Computed values

compound  symmetry  system  theory  volume per atom [A^3/atom]  measured
TiNbO4  I-4m2  -  SevenNet-0 (machine-learned potential)  12.7  -
ordered Mg3P0.5As1.5  R-3m  -  PET-MAD-S 1.6 (machine-learned potential)  22.9  -
hexagonal close-packed lithium  -  -  RPBE  20.9  volume 21.34 Å³/atom (78 K, diffraction)
aluminum nitride (AlN)  -  +1.2% biaxial strain in the (0001) plane  MEAM (force field)  10.6  unstrained AlN (P63mc): volume 10.43 Å³/atom (diffraction)
NbZrTaS6  P3m1  -  DFT (PBE)  18.1  -
ordered HgSe0.75S0.25  P-43m  -  PBE+D3(BJ)+U  28.6  -
Hf2ZrTiO8  Pm  -2.4% uniaxial strain along [001]  PET-OMAD-S+D3(BJ) (machine-learned potential)  10.8  -
HfW2TiO8  Cmm2  -  PET-OMAD-S (machine-learned potential)  11.3  -